DFT results

Compound & Symmetry & System & Method & Theoretical band gap [eV] & measured \\
\hline
ilmenite-type MgGeO3 & R-3 & - & r²SCAN0 & 7.2 & MgGeO3 (Pbca): optical gap = 5.68 eV (polycrystal, 295 K, diffuse reflectance) \\
MgZn$_{2}$SSe$_{2}$ & P3m1 & - & MVS & 0.9 & - \\
Ba$_{3}$HfZr$_{2}$O$_{9}$ & P$\bar{3}$m1 & +3.38% [0001]/[11$\bar{2}$0] shear strain & SCAN0 & 5.8 & - \\
Ca4GeSe5 & I4 & - & vdW-DF2 & 2.3 & - \\
AsOF & P-1 & at 2 GPa & r²SCAN+D3(BJ) & 4.1 & - \\
HfTiHg & P4/nmm & at the lattice parameters of HfTiAg & HSE & 0.0 & - \\
WRu$_{2}$Co & P4/mmm & - & PBEsol+SOC & 0.0 & - \\
NiAg2Sn2 & P-6m2 & on the lattice of NiCu2Sn2 & HSE12 & 0.0 & - \\
Al$_{5}$N$_{2}$P$_{3}$ & Imm2 & - & r²SCAN+D4 & 0.4 & - \\
V4SnTe8 & F-43m & - & PBEsol+DMFT & 0.0 & - \\
Na4Zn & I4/mmm & - & MS-PBEl & 0.0 & - \\
Zn$_{2}$CdHgS$_{3}$Se & Amm2 & - & r²SCAN & 1.0 & - \\
Cd$_{2}$HgZnSe$_{2}$S$_{2}$ & Pmm2 & - & HSE & 1.4 & - \\
CdZnSi$_{2}$Sb$_{4}$ & I$\bar{4}$ & - & HSE & 1.0 & - \\
In3Ga3S3TeSe2 & P31m & - & B3LYP & 1.6 & - \\
V$_{2}$Pt & Fmmm & at the lattice parameters of V$_{2}$Ni & HSE & 0.0 & - \\
HfSiO$_{4}$ & I4$_{1}$/amd & under uniaxial strain of +1.5% in the [001] direction & HSE & 7.2 & unstrained HfSiO4 (amorphous): band gap = 6.0 eV \\
Cs2SeI4 & I4/mmm & +3% biaxial strain in the (001) plane & WC & 1.6 & - \\
Pd$_{3}$Pt$_{5}$B$_{4}$ & Cm & - & r²SCAN & 0.0 & - \\
NTe2O & P-1 & - & HSE06+D3(BJ) & 0.0 & - \\
NaZnSeH & R$\bar{3}$m & (11$\bar{2}$0) in-plane biaxial strain of +1.5% & rev-vdW-DF2 & 1.9 & - \\
ordered Ta$_{0.5}$Nb$_{0.5}$ & Cmmm & - & HSE & 0.0 & - \\
LuSe$_{2}$ & C2/m & - & HSE & 2.3 & - \\
NaPS2 & C2/c & - & HSE & 2.1 & - \\